First-principles data

trigonal CHf3N2 [No. 164] by LDA => lattice parameter along the a axis 3.190 Å, c lattice constant 7.788 Å, mass density 13.92 g/cm³, mean nearest-neighbour distance 2.238 Å, minimum distance between any two atoms 2.231 Å
low cristobalite (O2Si) by GGA-PBEsol => lattice parameter along the a axis 5.031 Å, c lattice constant 7.015 Å, mass density 2.247 g/cm³, mean nearest-neighbour distance 1.619 Å, mean Si–neighbor distance (4 nearest neighbors) 1.619 Å [experiment: a = 4.971, c = 6.918 Å (tetragonal), density 2.3 g/cm³ (cristobalite, tetragonal)]
monoclinic ordered MoS0.75Se0.5Te0.75 [No. 8], I incorporated on the Te sublattice (site 1 of 3), x_I = 16.7% by PBE+D3(BJ) => lattice parameter along the a axis 26.54 Å, lattice parameter b 3.310 Å, c lattice constant 5.679 Å, mean distance between the dopant and its 3 nearest neighbours 2.821 Å, per-atom volume change ΔV/V_0 0.134 %
Ga2TeSe [Cm] by PBE+D3(BJ) => lattice parameter along the a axis 16.97 Å, lattice parameter b 3.950 Å, c lattice constant 10.03 Å, mass density 5.277 g/cm³, mean nearest-neighbour distance 2.510 Å, cell angle beta (conventional cell) 103.6 °
trigonal S4SnTi [No. 164] by PBE+D3(BJ) => lattice parameter along the a axis 3.531 Å, c lattice constant 11.32 Å
LaRh2As2 [P4/nmm] by GGA-PBE => lattice parameter along the a axis 4.343 Å, c lattice constant 10.05 Å, mass density 8.668 g/cm³, mean nearest-neighbour distance 2.652 Å, minimum distance between any two atoms 2.464 Å [experiment: a = 4.313, c = 9.879 Å (tetragonal CaBe2Ge2-type, powder XRD)]
SnGe9Si2 [P3m1], Bi substituting for Sn, 1 in 4 by GGA-PBEsol => lattice parameter along the a axis 4.027 Å, c lattice constant 20.02 Å, mean distance between the dopant and its 4 nearest neighbours 2.702 Å, per-atom volume change ΔV/V_0 0.685 %
PtNi3Al4 [R3], Ga substituting for Al (next to 6 Al, 6 Ni and 1 Pt), 25% Ga by GGA-PBEsol => lattice parameter along the a axis 6.589 Å, c lattice constant 8.108 Å, mean distance between the dopant and its 13 nearest neighbours 2.687 Å, per-atom volume change ΔV/V_0 0.215 %